L12 Pt3Er by LAK → a 4.131 Å; vs experiment: a = 4.05 Å (ordered Cu3Au type)
Ba3Ho2P4S16 (Pbcn), on the r2SCAN structure by DD-RSH-CAM (remark: 4f levels left out) → calculated energy band gap 4.1 eV
Sm-211 (CuSm2BaO5) by r2SCAN0 (remark: 4f levels left out) → calculated energy band gap 5.2 eV
YbKSiS4 (P2_1) by revPBE → formation energy from the elements -1.2 eV atom⁻¹
SnCdTl2Se4 (I-42m) by rVV10 → formation energy from the elements -0.4 eV atom⁻¹
iridarsenite (iridium diarsenide) by optB88-vdW → mean atomic volume 18 Å³ per atom; vs experiment: volume = 17.34 Å³/atom (diffraction)
AlB2-type scandium diboride (P6/mmm) by PBE+D3 → formation energy from the elements -0.9 eV atom⁻¹; vs experiment: formation enthalpy = -307 kJ/mol (298 K, solute-solvent drop calorimetry)
V4O7 (P-1), on the r2SCAN+U structure by r2SCAN+U with independent particles and HSE06's gap, where absorption reaches 1 per μm (remark: by direct transitions alone, 0.13 eV above the indirect gap) → calculated opt. band gap 1.69 eV; vs experiment: band gap = 0.15 eV
Cr5Si3 (I4/mcm) by MACE-MPA-0 (a learned potential that was trained on PBE), at its own relaxed structure and not DFT's → mean atomic volume 12 Å³ per atom; vs experiment: volume = 12.18 Å³/atom (diffraction)
Y-cesium tin triiodide by LAK → calculated direct gap Eg^dir 2.57 eV
K2Mn(SO4)2·2H2O (P-1) by r2SCAN0 (remark: in its own antiferromagnetic order) → net spin moment 0.0 μB/atom
MnP-type palladium monogermanide by PBEsol → formation energy from the elements -0.5 eV atom⁻¹
GdIr2 (Fd-3m) by r2SCAN → formation energy from the elements -0.8 eV atom⁻¹; vs experiment: formation enthalpy = -210 kJ/mol (powder, direct synthesis calorimetry)
Rh2Si (Pnma) by BEEF-vdW → net spin moment 0.0 μB/atom
Tl2Cd2(SO4)3 (thallium cadmium sulfate) (P2_13) by revPBE → mean atomic volume 16 Å³ per atom; vs experiment: volume = 14.69 Å³/atom (diffraction)
NaCl-type tin(II) telluride by MS2 → mean atomic volume 32 Å³ per atom; vs experiment: volume = 31.55 Å³/atom (diffraction)
AlTi2N MAX phase by revTPSS → polycrystalline shear modulus G 126 GPa, orientation-averaged Young's modulus 302 GPa, Poisson coefficient ν in the isotropic approximation 0.196, C11 330 GPa, C12 72.8 GPa, C13 95.6 GPa; vs experiment: shear modulus = 124 GPa (MAX phase, hexagonal), Young's modulus = 235 GPa (ceramic, approximate, 96 wt% pure, hot-pressed at 1300 C, ultrasonic), Poisson's ratio = 0.18 (MAX phase, hexagonal)
zircon lutetium orthovanadate by r2SCAN+D3 → highest zone-center phonon frequency with LO-TO splitting 978 cm⁻¹
orthorhombic indium vanadate by B3LYP → calculated energy band gap 4.9 eV
Fe2B2O5 (P-1) by RPBE → site-resolved spin magnetic moment of Fe 3.39 μ_B
Pt3Nb (P2_1/m) by HSE06+D3 → mean atomic volume 15 Å³ per atom; vs experiment: volume = 15.35 Å³/atom (diffraction)
defect chalcopyrite mercury indium selenide by r2SCANh → calculated direct gap Eg^dir 1.56 eV; vs experiment: band gap = 1.58 eV (experimental column of Table 2)
wurtz-stannite copper zinc silicon sulfide, single point on the r2SCAN geometry by B3LYP → calculated direct gap Eg^dir 3.00 eV; vs experiment: smallest direct gap = 3.32 eV (wurtz-stannite, 300 K)
cubic double perovskite barium zinc tungstate, single point on the r2SCAN geometry by G0W0 from HSE06 → calculated energy band gap 5.1 eV